Calculated properties

As measured, ScNbO4 (monoclinic wolframite-type, P2/c) has a band gap of 4.8 eV (powder, UV-vis diffuse reflectance). At the MS2 level, scandium niobate (P-4m2) shows a theoretical band gap of 2.10 eV.
At the DFT-PBEsol level, O3-NaScO2 (R-3m) (+4.5% biaxial strain parallel to (0001), zero out-of-plane strain) shows an energy relative to the unstrained cell of 44.96 meV/atom and a mean in-plane stress, positive in tension of 12.88 GPa.
Experiment gives InSe (phase not stated) a formation enthalpy of -118 kJ/mol (powder, 298.15 K, uncertainty 13 kJ/mol, auxiliary data not documented, oxygen combustion calorimetry). At the DFT (LDA) level, beta-InSe (P63/mmc) shows a formation energy of -0.49 eV per atom.
At the GW (G0W0@PBE) level, TaVO5 (Pm) shows a theoretical band gap of 2.30 eV.
At the DFT-r2SCAN level, Ga3Al3As2Sb4 (Cm) ((100) plane strained biaxially by -1.6%) shows a mean electron effective mass of 0.15 electron masses.
Experiment gives Ta2O5 (phase not stated) at ambient pressure a band gap of 4.2 eV (300 K). At the HSE06@PBE level, Ta2O5 (Cmmm) (at 2.5 GPa) shows a theoretical band gap of 3.99 eV.
According to DFT-PBEsol, a sheet of SnO (-0.5% uniaxial strain along a shortest lattice vector) has an ionization potential of 5.51 eV.
At the DFT-r2SCAN level, ScGaN2 (P4/mmm) (-0.8% uniaxial strain along [100]) shows a lattice constant c of 4.419 Å, a density of 5.616 g/cm³, a mean distance to the nearest neighbour of 2.185 Å, a shortest distance from Ga to its first shell of neighbours of 2.185 Å, a longest distance from Ga to its first shell of neighbours of 2.210 Å and a mean transverse strain of 0.163 %.
According to DFT-PBEsol, ilmenite-type LiNbO3 (R-3) (remark: doubtful: it includes the strain energy of another functional's geometry) has an energy relative to the R-3c structure of 1.45 meV/atom.
At the PBE+U level, ZnVF5 (C2/c) shows a net magnetic moment of 0.29 μB per atom.
At the BLYP level, GeSiO4 (P-3m1) (remark: doubtful: it includes the strain energy of another functional's geometry) shows a formation energy of -1.85 eV per atom.
According to optB88-vdW, Bi2RuFeO6 (P4/mmm) has a net magnetic moment of 0.54 μB per atom.